DFT results

DFT-HSE06 run on Ta5Pd2 (I4/mmm), ε_biax = +0.8% in the (001) plane finished: volume = 17.2 Å³ per atom
r²SCAN+D3(BJ)-ATM run on CuZn2AlS4 (I-42m) finished: volume = 18.8 Å³ per atom
DFT-PBEsol run on NaMoAl2F6 (Fm-3m) finished: volume = 15.1 Å³ per atom
DFT-r2SCAN run on MoZn2Al (P4/mmm) (remark: without LO-TO splitting) finished: highest zone-center phonon frequency = 341 cm⁻¹
HSE12s run on Ga4As2BiP (I-4), ε_biax = +1.6% in the (110) plane finished: volume = 24.7 Å³ per atom
GLLB-SC run on Ag2ZnSnS4 (Pc), ε_biax = +1.5% in the (001) plane finished: calculated smallest direct gap = 1.791 eV
DFT-PBEsol run on SrPtZn (P63/mmc), on the lattice of BaPtZn (remark: doubtful) finished: density of states within about 0.2 eV of the Fermi level = 0.412 states/eV per atom
DFT-HSE06 run on BeZn2S3 (Imm2), at 9 GPa finished: calculated band gap = 3.94 eV
DFT-PBEsol run on ScPdNi4 (F-43m), under uniaxial strain of -3% in the [110] direction finished: calculated band gap = 0.00 eV
BEEF-vdW run on CuAl2-type Ta2Ni (I4/mcm), +1.5% biaxial strain in the (001) plane finished: volume = 16.1 Å³ per atom [experimental value: unstrained Ta2Ni (I4/mcm): volume 15.55 Å³/atom (diffraction)]
DFT-PBEsol run on BaSrRhNiO6 (F-43m) (remark: doubtful) finished: volume = 12.0 Å³ per atom
RS-DDH run on Ba4Sn2SeS7 (P1) (remark: doubtful: the cells may differ in a second way, such as a distortion that only some of them made, so their differences needn't come from the stated change) finished: calculated band gap = 3.62 eV
DFT-r2SCAN run on GaAlP2 (R-3m), +1% biaxial strain in the (0001) plane finished: lowest optical phonon at the zone centre (negative if imaginary) = 60.12 cm⁻¹
HSEsol run on Zr4Ta4Se3S (I4mm) finished: density of states within about 0.4 eV of the Fermi level = 0.387 states/eV per atom
DFT-HSE06 run on Sr2WO5 (C2/c), (001) plane strained biaxially by +2.4%, remaining dimensions unchanged finished: highest zone-centre vibration of the computed cell = 924.4 cm⁻¹, energy relative to the unstrained cell = 8.101 meV/atom, mean in-plane stress, positive in tension = 4.027 GPa
DFT-HSE06 run on SrMg2Se3 (Immm) finished: calculated smallest direct gap = 2.738 eV, hole mass (harmonic mean over directions) = 0.391 m_e
DFT (LDA) run on Zn2In2O5 (R3m) finished: calculated band gap = 0.77 eV [experimental value: Zn2In2O5 (phase not stated): band gap 2.9 eV (3.6e+20 carriers per cm³)]
DFT-r2SCAN run on ordered Mg0.25Cd0.75O (P-43m) finished: lowest optical phonon at the zone centre (negative if imaginary) = 79.53 cm⁻¹, mean lattice thermal conductivity at 300 K = 10.54 W/(m K), mean lattice thermal conductivity at 300 K with a single isotope of each element = 10.94 W/(m K)
DFT-PBEsol run on ZnAl3 (P-6m2) finished: resistivity times mean free path, ρλ (mean over directions) = 5.825 10⁻¹⁶ Ω m², resistivity times mean free path, ρλ (in the basal plane) = 5.820 10⁻¹⁶ Ω m², resistivity times mean free path, ρλ (along c) = 5.835 10⁻¹⁶ Ω m², Poisson's ratio (Hill average) = 0.382, longitudinal speed of sound in a polycrystal = 5.272 km/s, transverse speed of sound in a polycrystal = 2.302 km/s
rVV10 run on 2H-VSe2 finished: spin polarisation near the Fermi level = -46.45 %, largest spin moment on one atom = 0.937 μB
r²SCAN+SOC run on ScZr4TiSi4 (P4/m) finished: density of states within about 0.2 eV of the Fermi level = 0.891 states/eV per atom
DFT-HSE06 run on ZrVSn (I4/mmm) finished: lowest optical phonon at the zone centre (negative if imaginary) = 94.97 cm⁻¹
MACE-MPA-0+D3(BJ) (machine-learned potential) run on ScSbGa2O6 (Pcc2) finished: bulk modulus = 97 GPa
optPBE-vdW run on Mg2Cu3Sb (P-3m1) finished: calculated band gap = 0.00 eV
DFT-PBEsol run on HfZrCO (R3m) (remark: doubtful) finished: resistivity from phonons at 300 K (in the basal plane) = 28.04 μΩ cm, resistivity from phonons at 300 K (along c) = 71.36 μΩ cm, electron-phonon coupling constant λ = 0.152, electrons' mean free path at 300 K = 14.01 nm
DFT-PBEsol run on Cu2ZnSiS4 (Pc), under uniaxial strain of -2% in the [100] direction finished: volume = 17.4 Å³ per atom [experimental value: unstrained Cu2ZnSiS4 (Pmn21): volume 18.26 Å³/atom (296 K, diffraction)]
AK13 run on GaSbO4 (P2/c) finished: mean electron effective mass = 0.26 electron masses
DFT-r2SCAN run on scheelite-type LuVO4 (I41/a), +1.5% shear strain between [100] and [001] finished: energy relative to the unstrained cell = 0.495 meV/atom, shear stress = 0.934 GPa
WC run on Ag2ScInS4 (I-4) finished: hole mass (harmonic mean over directions) = 1.978 m_e, shear modulus (Hill average) = 9.26 GPa, Young's modulus (Hill average) = 26.56 GPa, highest zone-centre vibration of the computed cell = 352.6 cm⁻¹, Poisson's ratio (Hill average) = 0.435, longitudinal speed of sound in a polycrystal = 4.270 km/s
vdW-DF3-opt1 run on CdPb3Se2STe (Cm) finished: mean electron effective mass = 0.34 electron masses
DFT-PBEsol run on Ca2Mg3Pd (R-3m) (remark: doubtful) finished: density of states within about 0.2 eV of the Fermi level = 0.551 states/eV per atom
DFT-r2SCAN run on InGa2AsSb2 (P3m1), ε_biax = -3% in the (10-10) plane (remark: without LO-TO splitting) finished: highest zone-center phonon frequency = 232 cm⁻¹